Simulation summary

SnTa2ZrSe8 (space group P2/m, #10) was studied in LDA (remark: doubtful: it includes the strain energy of another functional's geometry), where its formation energy per atom equals -0.79 eV atom⁻¹.
Within r2SCAN+D3(BJ), H2TeAsF5 (space group P21) (remark: doubtful: the cells may differ in a second way, such as a distortion that only some of them made, so their differences needn't come from the stated change) is found to have a formation energy per atom of -1.51 eV atom⁻¹.
NiIr6Ru (space group P4/mmm, #123) was studied in PBEsol, where its cell volume per atom equals 13.6 Å³/atom.
Sn2SrBaBr12 (space group R-3m, #166) was studied in r2SCAN, where its hole effective mass mh* harmonically averaged over directions equals 2.536 m₀.
Within PET-OMat-S (machine-learned potential), NaLi2Y3S6 (space group C2/m) is found to have a bulk modulus of 46 GPa.
Be2Si2BiAs3 (space group C2, #5) was studied in DD-r2SCANH, where its calculated smallest valence-to-conduction band gap at the same k-point equals 1.255 eV and its median optical transition energy E_med equals 4.567 eV.
tetragonal BaTiO3 (space group P4mm) (+2.4% uniaxial strain along [110]) was studied in LDA, where its cell volume per atom equals 12.5 Å³/atom. Measurements on unstrained BaTiO3 (P4mm) find a volume of 12.86 Å³/atom (diffraction).
Within r2SCANh, CdGeI4 (space group C2/m, #12) is found to have a calculated smallest valence-to-conduction band gap at the same k-point of 2.912 eV.
IrCoRhV (space group Pmmm, #47) (+1.6% (001) biaxial strain) was studied in PBEsol, where its near-Fermi-level density of states (DOS, window half-width ≈ 0.2 eV) equals 0.674 states/eV per atom, its mean Fermi velocity ⟨vF⟩ equals 3.876 10⁵ m/s, its strain energy equals 10.13 meV atom⁻¹ and its mean in-plane stress σ∥ (positive = tensile) equals 7.814 GPa.
BiSn3Ni4 (space group Cm, #8) was studied in WC, where its near-Fermi-level density of states (DOS, window half-width ≈ 0.2 eV) equals 0.495 states/eV per atom.
Mg2BaSi2O7 (space group C2/c, #15) (+4.5% equibiaxial strain in (001), other strain components zero) was studied in r2SCAN, where its average nearest-neighbor distance equals 1.778 angstrom, its shortest Mg–neighbor distance in the first coordination shell equals 1.972 angstrom and its longest center-to-vertex distance in the Mg coordination polyhedron equals 2.976 angstrom.
ScGa2B2N5 (space group R3m, #160) was studied in r2SCAN, where its cell volume per atom equals 9.8 Å³/atom.
LiNbIrTl (space group F-43m) (on the lattice of LiNbIrAl) was studied in HSE12, where its calculated E_gap equals 1.71 eV.
La3GeS2 (space group C2/c, #15) was studied in PBEsol, where its cell volume per atom equals 26.2 Å³/atom.
Cu4Pd (space group Immm, #71) was studied in PBEsol (remark: without LO-TO splitting), where its ω_max(Γ) equals 242 1/cm.
Within r2SCAN+D3(BJ), C6H8O4 (space group P1, #1) (remark: doubtful) is found to have a hole effective mass mh* harmonically averaged over directions of 4.960 m₀.
CaBF5 (space group Pmn21, #31) was studied in HSE12, where its calculated E_gap equals 10.65 eV.
Within HSE06, AlCrF6 (space group Fm-3m, #225) is found to have a calculated E_gap of 5.28 eV.
Within PBEsol, Mg3InN3 (space group P63/mmc) is found to have an elastic stiffness constant C33 of 226.8 GPa, an elastic stiffness constant C44 of 6.59 GPa and a Voigt-Reuss-Hill Poisson ratio ν_VRH of 0.392.
Sc4NbGa3 (space group I4/mmm) was studied in SG4, where its spectral reflectance at 589 nm equals 54.42 %, its RI at 589 nm equals 3.336, its extinction coefficient at 589 nm equals 3.236, its RI at 193 nm equals 1.140 and its extinction coefficient at 193 nm equals 2.275.
UCoGa5 (space group P4/mmm) (+1% biaxial strain in the (001) plane) was studied in HSE06, where its calculated E_gap equals 0.00 eV. Experimentally, unstrained UCoGa5 (P4/mmm) has a band gap of 0 eV (a metal, no gap).
Within LDA, KBaP (space group F-43m) is found to have a bulk modulus of 29 GPa.
Within r2SCAN+D3(BJ), ordered Hf0.75Ti0.25S2 (space group R-3m, #166) is found to have a bulk modulus of 39 GPa.
Cu6SnGe (space group P4/mmm) was studied in r2SCAN, where its near-Fermi-level density of states (DOS, window half-width ≈ 0.2 eV) equals 0.295 states/eV per atom.